Simulation summary

According to DFT-HSE06, SnGe$_4$C in No. 119 (at a pressure of 3 GPa) (remark: without LO-TO splitting) has a highest-frequency Γ mode without LO–TO splitting of 533 cm⁻¹.
According to DFT-HSE06, MgSrSF$_2$ in No. 99 has a calculated minimum direct band gap of 4.583 eV.
At the DFT-PBEsol level, NiPtSi in No. 156 shows a lowest zone-centre optic mode frequency (negative when imaginary) of 97.14 cm⁻¹, a phonon-limited basal-plane resistivity at 300 K of 10.84 μΩ-cm, a 300 K lattice-scattering resistivity along c of 12.33 μΩ-cm, a total EPC strength λ of 0.252 and a mean free path of electrons at 300 K of 11.11 nm. As measured, NiPtSi (P-62m) has a resistivity of 273 μΩ cm (polycrystal, 300 K, four-probe).
At the DFT-r2SCAN level, Au$_2$K$_2$SeS in No. 26 shows an average electronic part of the relative permittivity of 4.042 and an orientationally averaged refractive index in the long-wavelength limit of 2.010.
According to DFT-r2SCAN, Be$_3$N$_2$ in No. 194 (+2.4% equibiaxial strain in (0001), other strain components zero) has a strain energy per atom of 14.36 meV/atom and an average in-plane stress (tensile positive) of 13.37 GPa.
At the MN15-L level, ThCr2Si2-type Co$_2$LaP$_2$ shows a magnetic moment of 0.50 μB/atom. Measurements on Co2LaP2 (I4/mmm) find a saturation moment per atom of 0.156 μB (tetragonal, magnetic measurement).
At the DFT-HSE06 level, CuCoTi in No. 63 shows a volume of 12.4 Å³ per atom.
According to DFT-PBEsol, Sn$_2$Mg$_2$P$_3$As in No. 5 has an enthalpy of formation of -0.29 eV/atom.